Calculated properties

PBE predicts that K6TaNbO16 (C2, monoclinic) (remark: doubtful) has a hole effective mass m_h* harmonically averaged over directions of 4.275 m₀.
MACE-MPA-0 (machine-learned potential) gives Fe5Co3Pt2 (P4/mmm, tetragonal) (biaxially strained by -3% in the (001) plane) a cell volume per atom of 12.4 Å^3/atom.
LDA gives ZrSi5N8 (I-4, tetragonal) (biaxially strained by -0.75% in the (001) plane) (remark: doubtful) a hole effective mass m_h* harmonically averaged over directions of 1.516 m₀.
PBEsol predicts that HgSn2 (Fm-3m, cubic) (remark: doubtful) has an electronic DOS in a window of about ±0.2 eV centered on the Fermi energy of 0.372 states/eV per atom and a ⟨v_F⟩ of 7.230 10⁵ m/s.
PBE gives GeSc2Se2Te2 (Imm2, orthorhombic) (remark: doubtful: it includes the strain energy of another functional's geometry) an E_f of -0.97 eV/atom.
TPSS gives Au3Ag2Sn (C2/m, monoclinic) an electronic DOS in a window of about ±0.2 eV centered on the Fermi energy of 0.223 states/eV per atom.
MACE-MPA-0+D3(BJ) (machine-learned potential) gives NbOI2 (niobium oxydiiodide) (C2, monoclinic) (-3% [001] uniaxial strain) (remark: without LO-TO splitting) a maximum zone-center phonon frequency (no LO-TO splitting) of 491 cm-1. As measured, unstrained NbOI2 (C2) has a highest zone-centre phonon of 612 cm⁻¹ (Raman).
r²SCAN+SOC gives Ge3Sn (Cm, monoclinic) (remark: doubtful: it includes the strain energy of another functional's geometry) an E_f of 0.05 eV/atom.
PET-MAD-S 1.6 (machine-learned potential) gives Pt2Pd2GeSi3 (Pm, monoclinic) (-2.4% equibiaxial strain in (001), other strain components zero) a strain energy of 20.12 meV atom⁻¹ and a mean in-plane stress (negative in compression) of -9.301 GPa.
PBE predicts that Ag2Mg2CO (R3m) has an E_f of -0.03 eV/atom.
PBE+D4 predicts that InAlSb2 (P-4m2) (+1.6% uniaxial strain along [001]) has a hole effective mass m_h* harmonically averaged over directions of 0.079 m₀, a strain energy of 1.108 meV atom⁻¹ and a longitudinal stress in uniaxial tension (+) or compression (−) of 0.712 GPa.
PW91 predicts that In2CeAs2 (P-3m1, trigonal) (fixed Li2CeAs2 cell) has an electronic DOS in a window of about ±0.2 eV centered on the Fermi energy of 1.010 states/eV per atom.
r2SCAN predicts that Al2AsSb (P-4m2, tetragonal) has an elastic stiffness constant C13 of 46.68 GPa, an elastic stiffness constant C33 of 99.10 GPa, an elastic stiffness constant C44 of 47.95 GPa, a Poisson's ratio from the Hill-averaged bulk and shear moduli of 0.254, a hardness (Vickers, empirical estimate) of 5.719 GPa and a longitudinal acoustic velocity (polycrystalline average) of 5.359 km s⁻¹.
PET-OMat-S (machine-learned potential) gives HgZn7SeTe7 (Pm, monoclinic) a frequency of the lowest Γ-point optical mode (negative values denote imaginary frequencies) of 18.67 cm-1.
PBEsol gives ScGaAl2N4 (Cm, monoclinic) (-4.5% uniaxial deformation along [010], cell otherwise fixed) an electron effective mass m* of 0.31 m₀.
PBE+D3 gives InGa5Se4S2 (Cm, monoclinic) (biaxially strained by +2.4% in the (100) plane) a hole effective mass m_h* harmonically averaged over directions of 0.231 m₀.
PBEsol predicts that Hf3N4 (trihafnium tetranitride) (Fd-3m, cubic) has a frequency of the lowest Γ-point optical mode (negative values denote imaginary frequencies) of 66.93 cm-1 and a refractive index difference n_e − n_o of 0.000.
PET-OMAD-S (machine-learned potential) predicts that GaAl5As6 (Pm) has an E_f of -0.41 eV/atom.
PBE gives CsCl-type MnHg (Pm-3m, cubic) a cell length a of 3.309 angstrom, a theoretical density of 11.71 g cm⁻³ and an average nearest-neighbour interatomic distance of 2.866 angstrom. Measurements on it find a = 3.318 Å (B2, powder, 297 K, 52.4 at.% Mn by analysis, X-ray diffraction).
PBE gives Sn3Ge2SiN8 (Pm, monoclinic) (-1.5% [100] uniaxial strain) an electron effective mass m* of 0.19 m₀.
LDA predicts that anti-Ruddlesden-Popper Ca4P2O (biaxially strained by +0.75% in the (110) plane) has a hole effective mass m_h* harmonically averaged over directions of 0.513 m₀, a strain energy of 0.944 meV atom⁻¹ and a mean in-plane stress (negative in compression) of 1.072 GPa.
GLLB-SC gives TlAlH4 (I4/mcm) an electron effective mass m* of 0.31 m₀.
PBEsol predicts that Sn3Si7 (R3m, rhombohedral) (+2% [11-20] uniaxial strain) has an electronic DOS in a window of about ±0.2 eV centered on the Fermi energy of 0.062 states/eV per atom, a strain energy of 2.796 meV atom⁻¹ and a longitudinal stress in uniaxial tension (+) or compression (−) of 1.912 GPa.
LDA gives GaAlBAs3 (Cm, monoclinic) an electronic DOS in a window of about ±0.4 eV centered on the Fermi energy of 0.035 states/eV per atom.